{"formula": "auricupride (AuCu3)", "case": "(111)-oriented surface, 6.4 Å slab", "xc": "GGA-PBE", "density of states within about 0.2 eV of the Fermi level [states/eV per atom]": 0.504}
{"formula": "LiI", "case": "(110) film, about 10 Å thick", "xc": "GGA-PBEsol", "electron affinity [eV]": 2.10}
{"formula": "NaPO2", "sg": "Imm2, orthorhombic", "xc": "GGA-PBEsol", "static dielectric constant": 6.2}
{"formula": "ordered Ge1.5Si1.5N4", "sg": "C2, monoclinic", "case": "Nb_Ge center (site 1 of 2), 1-in-6 replacement", "xc": "PBEsol0", "theoretical widest gap near the Fermi level [eV]": 2.149, "theoretical gap between filled and empty levels [eV]": 2.147, "net spin moment of the cell [μB]": 1, "largest spin moment on one atom [μB]": 0.710}
{"formula": "SnGe2Te3", "sg": "Cm", "case": "(010) surface, 4.2 Å film", "xc": "GGA-PBEsol", "surface energy [J/m2]": 0.27}
{"formula": "ZrTe2", "sg": "P-3m1", "case": "sheet, 3 layers", "xc": "PBE+D3(BJ)", "cleavage energy [J/m2]": 0.61}
{"formula": "InAlP2", "sg": "P-4m2", "case": "(100) surface, 14.0 Å film", "observed": "In0.5Al0.5P (zincblende random alloy, F-43m): smallest direct gap = 2.6 eV (film, low-temperature optical absorption)", "xc": "HSE06@PBE", "theoretical smallest direct gap [eV]": 2.186}
{"formula": "ordered Hf0.5Zr0.5N(110) surface", "sg": "P4/mmm, tetragonal", "case": "6.8 Å slab", "xc": "DFT-LDA", "work function [eV]": 2.51}
{"formula": "ordered Sn0.5Ge0.5Se0.25Te0.75(010) surface", "sg": "Cm, monoclinic", "case": "10.8 Å slab", "xc": "GGA-PBE", "theoretical band gap [eV]": 0.61}
{"formula": "Sr2TiSnO6", "sg": "I4/m", "case": "(100) surface, 5.6 Å film", "xc": "r2SCAN meta-GGA", "electron affinity [eV]": 2.01}
{"formula": "ordered Sn0.5Ge0.5Bi2Te4", "sg": "P-1, triclinic", "xc": "DFT-LDA", "remark": "doubtful: it includes the strain energy of another functional's geometry", "formation energy [eV/atom]": -0.15}
{"formula": "Ti2GaC MAX phase", "case": "Cd_Ga center, 1-in-8 replacement", "xc": "GGA-PBEsol", "lattice constant a [Å]": 3.048, "lattice constant c [Å]": 13.44, "mean distance from the doped site to its 12 nearest neighbours [Å]": 2.964, "change in volume per atom [%]": 1.275}
{"formula": "SrAl2Si2", "sg": "P-3m1, trigonal", "case": "Cd_Al center, 1-in-12 replacement", "xc": "MS2", "density of states within about 0.4 eV of the Fermi level [states/eV per atom]": 0.144}
{"formula": "Ga5P3As2", "sg": "R3m", "case": "(11-20) surface, 7.8 Å film", "xc": "GGA-PBEsol", "electron affinity [eV]": 4.17}
{"formula": "beta-trisilicon tetranitride(0001) surface", "sg": "P63/m, hexagonal", "case": "7.3 Å slab", "observed": "Si3N4 (amorphous): electron affinity = 2.1 eV", "xc": "PBE+D3(BJ)", "electron affinity [eV]": 3.93}
{"formula": "orthorhombic zinc silicon nitride(100) surface", "sg": "Pna21, orthorhombic", "case": "10.5 Å slab", "xc": "GGA-PBEsol", "mean distance to the nearest neighbour [Å]": 1.764, "distance between the film's outermost nuclei [Å]": 8.993, "shortest distance between two atoms [Å]": 1.645}
{"formula": "HfZrCN", "sg": "P4/mmm", "case": "(110) surface, 6.9 Å film", "xc": "GGA-PBE", "density of states within about 0.2 eV of the Fermi level [states/eV per atom]": 0.279}
{"formula": "Pb3SSeTe(11-20) surface", "sg": "P3m1, trigonal", "case": "8.7 Å slab", "xc": "PW91", "electron affinity [eV]": 3.67}
{"formula": "Sc2AlN3", "sg": "P2/m, monoclinic", "case": "Vac_Sc^{0} center (site 3 of 3), 24-atom simulation cell, with respect to the elemental phases", "xc": "GGA-PBEsol", "remark": "doubtful: it includes the strain energy of another functional's geometry", "formation energy [eV]": 9.92}
{"formula": "hcp copper(0001) surface", "sg": "P63/mmc, hexagonal", "case": "10.5 Å slab", "observed": "Cu (Fm-3m): mean surface energy = 1.65 J/m² (solid-vapour)", "xc": "EAM (force field)", "surface energy [J/m2]": 1.22}
{"formula": "ordered Cd0.5Zn0.5Se0.5Te0.5(11-20) surface", "sg": "P3m1, trigonal", "case": "6.4 Å slab", "xc": "HSE06@PBE", "theoretical smallest direct gap [eV]": 2.671}
{"formula": "L10 MnGa(110) surface", "sg": "P4/mmm, tetragonal", "case": "11.3 Å slab", "xc": "MACE-MPA-0 (machine-learned potential)", "surface energy [J/m2]": 1.28}
{"formula": "ordered In0.5Al0.5Sb(110) surface", "sg": "I-42d, tetragonal", "case": "9.0 Å slab", "xc": "GGA-PBEsol", "surface energy [J/m2]": 0.52}
{"formula": "rock salt titanium(IV) carbide(001) surface", "sg": "Fm-3m, cubic", "case": "8.6 Å slab", "xc": "r2SCAN meta-GGA", "density of states within about 0.2 eV of the Fermi level [states/eV per atom]": 0.141}